DFT results

Calculations on Ga2Th2O7 (Fd-3m) with r²SCAN yield a total (electronic + ionic) dielectric constant of 27.2.

When Fe (Fm-3m) is measured, the volume is 11.58 Å³/atom (diffraction). Calculations on fcc Fe (Fm-3m) with r²SCAN yield an atomic volume of 12.1 Å3/atom.

Calculations on LiMg14InS16 (I4/mmm) with HSE06 yield an atomic volume of 17.7 Å3/atom.

With LDA, we obtain for Ru3Zn (Pmma) a heat of formation of 0.05 eV per atom.

Calculations on the (010) surface of Co4Sn7Ge (Amm2) (slab: large) with r²SCAN yield a DFT-r2SCAN CH3 adsorption energy of 0.55 eV.

With HSE06, we obtain for CuSiAsS (Pmn21) a computed VBM–CBM gap of 1.33 eV.

With r²SCAN, we obtain for Ba2BiV3O11 (P21/c) a heat of formation of -2.72 eV per atom.

With r²SCAN, we obtain for Ni3Ga2Ge (P63/mmc) a bulk modulus B_0 of 151 GPa.

Calculations on a (512) slab of Zr5Al13Ge2 (Immm) with r²SCAN yield a WF of 4.06 eV.

With r²SCAN, we obtain for NiPd5 (P4/mmm) a max. atomic moment of 1.12 μ_B, a magnetic polarization J of 0.37 T, a Fermi-level spin polarization magnitude of 66 % and a FM stabilisation energy against the most favourable competing order of 12 meV per magnetic atom.

With r²SCAN+rVV10, we obtain for Lu2O2Se (P63/mmc) an atomic volume of 16.0 Å3/atom.

Calculations on Th2C (P-3m1) with r²SCAN yield an atomic volume of 24.8 Å3/atom.

With r²SCAN+D4, we obtain for Li3Ag14HBr18 (P31m) (treated as non-magnetic) a heat of formation of -0.57 eV per atom.

With r²SCAN+rVV10, we obtain for a (001) slab of SrSc2Sn2Se (Pmmn) a WF of 1.92 eV.

With r²SCAN, we obtain for TaRh2B2 (P31) a magnetic moment per atom of 0.00 μ_B/atom.

Calculations on CaNdNi4P4 (P4/mmm) with r²SCAN yield a heat of formation of -0.99 eV per atom.